Computed values

orthorhombic Sb4TeS5 (Pmn21) | an optimally tuned hybrid with spin-orbit coupling | calculated band gap 1.5 eV
orthorhombic Ag (silver) (Pmna) | r2SCAN | volume 17 Å^3/atom [lab value: Ag (Fm-3m): volume = 16.87 Å³/atom (diffraction)]
triclinic OsW2Te4 (P1) | HSE06 | calculated band gap 0.8 eV
In3SnO6 (R-3) | r2SCAN, for the best-conducting or the mean polarisation | interband onset energy (interband ε₂ = 1, best-conducting or average polarisation) 4.91 eV | first plasmon energy Ep (best-conducting or mean polarisation) 1.80 eV
orthorhombic CaScAlSi2 (Pnma) | r2SCAN | volume 19 Å^3/atom
CaAl9Bi2Sb7Te (R3m) | r2SCAN | formation energy from the elements -0.3 eV per atom
CaGe2As2 (R-3m), (0001) surface | r2SCAN+rVV10 | ionisation energy 4.0 eV
TiMo2 (I4/mmm) | r2SCAN | volume 16 Å^3/atom